Calculated properties

Calculations on sulvanite NbCu3Se4 (space group P-43m) with rev-vdW-DF2 yield a ΔEf of -0.48 eV atom⁻¹.
With rVV10, we obtain for CrB-type ScSi (space group Cmcm) a ΔEf of -0.75 eV atom⁻¹.
Calculations on CeN (space group Fm-3m) with rev-vdW-DF2 yield a ΔEf of -1.62 eV atom⁻¹. In experiments on CeN (Fm-3m), the formation enthalpy is -326.4 kJ/mol (cubic, 298 K).
Calculations on hexagonal Ga3Ce3Ge2O10S3 (space group P-62c) with GGA-PBE yield a ΔEf of -2.08 eV atom⁻¹.
Calculations on tetragonal Nb5Ge3 (space group I4/mcm) with r²SCAN yield a ΔEf of -0.55 eV atom⁻¹.
With r²SCAN+D4, we obtain for paraguanajuatite (Bi2Se3) a ΔEf of -0.44 eV atom⁻¹. Experiment gives it a formation enthalpy of -33.5 kcal/mol (298 K, high-temperature calorimetry).
With HSEsol, we obtain for frohbergite (FeTe2) a ΔEf of -0.09 eV atom⁻¹. Measurements on it find a formation enthalpy of -17.3 kcal/mol (ε, 298 K).
With r²SCAN, we obtain for SrZrO3 (space group Pnma) a ΔEf of -3.60 eV atom⁻¹. In the lab, it shows a formation enthalpy of -1767.3 kJ/mol, or -3.6634 eV/atom (298 K).
With HSE06, we obtain for HgIn2Te4 (space group I-42m) a ΔEf of -0.43 eV atom⁻¹.
Calculations on rock salt CaSe (space group Fm-3m) with PET-MAD (a learned potential that was trained on r²SCAN), at its own relaxed structure and not DFT's yield a ΔEf of -2.33 eV atom⁻¹. As measured, it has a formation enthalpy of -368.4 kJ/mol.
Calculations on distorted rutile MoO2 with BEEF-vdW, with its ensemble's spread yield a ΔEf of -1.76 eV atom⁻¹. Experimentally, it has a formation enthalpy of -587.3 kJ/mol (monoclinic, 298 K).
With BLYP, we obtain for FeDyO3 orthoferrite a ΔEf of -2.54 eV atom⁻¹. In the lab, it shows a formation enthalpy of -1379 kJ/mol (compiled experimental thermochemistry).